Calculated properties

DFT (PBE) run on Ni13Lu4B4 in Cmmm, No. 65 finished: magnetic moment per atom = 0.0 Bohr magnetons per atom
LAK run on Y2Ni2BiSb in R3m (remark: doubtful: it includes the strain energy of another functional's geometry) finished: formation energy per atom = -0.7 eV atom⁻¹
DFT (PBE) run on VCoHfSi2 in I-4m2, No. 119 finished: magnetic moment per atom = 0.4 Bohr magnetons per atom
DFT (PBEsol) run on Ga5P2As2Sb in I-4m2, No. 119, +2.4% biaxial strain parallel to (001) finished: calculated smallest direct gap = 0.398 eV
SevenNet-l3i5 (machine-learned potential) run on Ni3PtGe2Si2 in Pm, No. 6 finished: formation energy per atom = -0.5 eV atom⁻¹
r2SCAN meta-GGA run on LISe in P-4m2, No. 115 finished: V/N = 26 Å³ per atom
DFT (PBEsol) run on Al2YLaO6 in R32, No. 155 finished: electron effective mass = 1.30 m_e
DFT (PBE) run on GeSiO4 in F-43m finished: formation energy per atom = -2.1 eV atom⁻¹
GW (G₀W₀@PBEsol) run on InYF6 in P4/mmm, No. 123 finished: calculated energy gap = 8.3 eV
HSE06@PBE run on InBiSnTe4, sheet, biaxial strain ε_∥ = +1.5% (remark: doubtful) finished: VBM depth below vacuum = 5.2 eV
DFT (PBEsol) run on SnCu3Ag3Sb in Pmm2, No. 25, at a pressure of 4 GPa finished: maximum first-shell bond length around silver = 3.008 Å, relative change in volume ΔV/V_0 = -3.374 %
DFT (PBEsol) run on BiScO3 in R3m finished: V/N = 14 Å³ per atom; vs experiment: BiScO3 (C2): volume = 13.73 Å³/atom (diffraction)